Computed values

Within DFT (PBE), beta-Li₃Sb (under 3 GPa pressure) is found to have a mean atomic volume of 16.3 A^3/atom. In experiments on Li3Sb (Fm-3m) at ambient pressure, the volume is 17.75 Å³/atom (diffraction).